Cu4AuSb (F-43m)
functional: r2SCAN
formation energy from the elements: 0.08 eV per atom

tetragonal BaAg3Sn (I4mm)
functional: r2SCAN
reflectivity at 450 nm: 60 %
reflectivity at 550 nm: 57 %
reflectivity at 633 nm: 58 %
reflectivity at 650 nm: 57 %

monoclinic Ba2Sn4Bi5 (C2/m)
functional: r²SCAN+rVV10
bare conduction-electron plasma energy Ep: 3.95 eV
smallest principal value of unscreened ħω_p: 3.05 eV
energy of the lowest plasmon mode: 11.15 eV
quasi-static Q_LSPR (−ε1/ε2) at 633 nm: 0.46
αs (opaque sample): 33 %
visible light transmittance of a 10 nm film: 22 %

triclinic C20H16N4O16Yb2 (P-1)
functional: r²SCAN+rVV10
energy above hull (E_hull): 127 meV atom⁻¹
cohesive energy: 5.35 eV per atom
D_calc: 2.72 g/cc
formation energy E_f calculated with spin–orbit coupling (SOC): -0.861 eV per atom

CsLiAc2S4 (Cmcm)
functional: r²SCAN+rVV10
average Bader volume of Cs: 38.4 Å³
average Bader volume of Li: 3.6 Å³
average Bader volume of Ac: 25.3 Å³
average Bader volume of S: 36.9 Å³

tetragonal La2YRh4Sn3 (P-4m2)
functional: r2SCAN
DOS at the Fermi level: 0.60 per eV per atom

triclinic Co2GeO3 (P-1)
functional: r²SCAN+U
highest spin moment in any atom-centred sphere: 2.51 μB

LaCu3Se3 (R-3)
functional: r2SCAN
average net Bader charge per La atom: 1.72 e
average net Bader charge per Cu atom: 0.38 e
average net Bader charge per Se atom: -0.95 e

monoclinic LaAgTeSe (P2_1/c)
functional: r²SCAN+rVV10
formation energy from the elements: -1.42 eV per atom

hexagonal TaIrGa (P-62m)
functional: r2SCAN
distance between the nearest iridium and gallium atoms: 2.62 angstrom
distance between the nearest tantalum and iridium atoms: 2.72 angstrom

orthorhombic La3Ni4Ge4 (Immm)
functional: r2SCAN
reflectivity at 450 nm: 41 %
reflectivity at 550 nm: 43 %
reflectivity at 633 nm: 45 %
reflectivity at 650 nm: 46 %

K2FeNp3O12 (P-1)
functional: r²SCAN+U
magnitude of the Fe spin magnetic moment with spin-orbit coupling: 3.95 μB
net spin moment μS from a spin-orbit calculation: 6.89 μB per formula unit

alpha-Ca3Al2N4
functional: HSE06
computed bandgap: 3.42 eV

trigonal Zr4Ge2CN (P-3m1)
functional: r2SCAN
CIELAB lightness L*: 76
CIELAB a*: -1
CIELAB yellow-blue coordinate b*: -2
C* (CIELAB color): 3

Ti4NbRu (C2/m)
functional: r2SCAN
bulk resistivity times mean free path along the axis where the product is largest: 18.1 ×10⁻¹⁶ Ω m²
spin polarisation of the current: 0.0 %

Ba2Pd2Al (R-3m)
functional: r²SCAN+rVV10
formation energy from the elements: -0.60 eV per atom

orthorhombic Mg3AlSb3 (Pnma)
functional: r²SCAN shifted to the HSE06 gap+SOC
a-axis refractive index at 589 nm: 5.07
index of refraction for b-polarized light (589 nm): 4.77
refractive index nc at 589 nm: 5.09

orthorhombic MgIn4Sn3 (Immm)
functional: r2SCAN
Fermi-level density of states g(EF) in the presence of SOC: 0.40 per eV per atom

K2P3 (Fddd)
functional: HSE06
computed min. direct gap: 1.65 eV
computed E_gap with SO coupling: 1.65 eV

monoclinic Sc5SnTe5 (C2/m)
functional: r²SCAN+rVV10
CIELAB lightness L*: 68
CIELAB a*: -1
CIELAB yellow-blue coordinate b*: -1
C* (CIELAB color): 2

tetragonal Ti6MnFe (I4/mmm)
functional: r2SCAN
ωp: 3.12 eV
Fermi-surface rms average of vF: 2.75 ×10⁵ m/s
product of resistivity and mean free path: 15.2 ×10⁻¹⁶ Ω m²
ωp,min: 2.12 eV
maximum Drude plasma frequency: 3.52 eV
resistivity–mean free path product along the best axis: 11.9 ×10⁻¹⁶ Ω m²

cubic Dy3Ni6Si2 (Im-3m)
functional: r2SCAN
elastic stiffness constant C11: 208 GPa
elastic stiffness constant C12: 91.6 GPa
elastic stiffness constant C44: 88.4 GPa

monoclinic Rb3CePm2S6 (C2/m)
functional: r²SCAN+rVV10
net moment μ_net not counting the promethium 4f electrons: 1 μB per formula unit
magnetization excluding the Pm 4f moments: 0.034 T

triclinic MgCoFe2Ti3(PO4)6 (P1)
functional: r²SCAN+U
abs(CQ) for Co: 87.9 MHz
highest NQR transition frequency for Co: 17.9 MHz

epsilon-GaSe
functional: r²SCAN+rVV10
shear modulus of elasticity: 19.7 GPa
modulus of elasticity: 48.9 GPa
negative ratio of transverse to axial strain: 0.24
D_calc: 5.03 g/cc
bulk modulus: 26.1 GPa
Ranganathan–Ostoja-Starzewski anisotropy index: 3.3
expt.: bulk modulus 28.6 GPa (the Reuss average, which is a lower bound, from measured elastic constants); GaSe (phase not stated): density 5.03 g/cm³ (298 K)

monoclinic Mn2TaSe6 (C2/m)
functional: r²SCAN+rVV10
average net Bader charge per Mn atom: 1.16 e
average net Bader charge per Ta atom: 1.87 e
average net Bader charge per Se atom: -0.70 e

monoclinic TiPtZn2 (P2_1/m)
functional: r2SCAN
ε2 at 0.5 eV excluding the intraband (Drude) term: 60
ε2 at 0.75 eV excluding the intraband (Drude) term: 62
ε2 at 1 eV excluding the intraband (Drude) term: 39
ε2 at 1.25 eV excluding the intraband (Drude) term: 30
ε2 at 1.5 eV excluding the intraband (Drude) term: 27
ε2 at 2 eV excluding the intraband (Drude) term: 22

orthorhombic CsAgCmSe3 (Cmcm)
functional: r²SCAN+rVV10
average Bader volume of Cs: 36.8 Å³
average Bader volume of Ag: 20.7 Å³
average QTAIM atomic volume of Cm: 19.9 Å³
average Bader volume of Se: 34.6 Å³

tetragonal Rb2PaI5F (I4mm)
functional: r²SCAN+rVV10
atomic volume: 43.1 A^3/atom

monoclinic Na2InSbSe4 (P2/m)
functional: r²SCAN+rVV10
atomic volume: 24.6 A^3/atom

orthorhombic Y3Pd4Ga4 (Immm)
functional: r2SCAN
distance between the nearest palladium and gallium atoms: 2.55 angstrom
distance between the nearest yttrium and palladium atoms: 2.98 angstrom
distance between the nearest yttrium and gallium atoms: 3.05 angstrom

tetragonal Ta3FeRu2 (P4/mmm)
functional: r2SCAN
Ta-5d N(EF) per eV per Ta atom: 0.55
Fe-3d N(EF) per eV per Fe atom: 0.39
Ru-4d N(EF) per eV per Ru atom: 0.44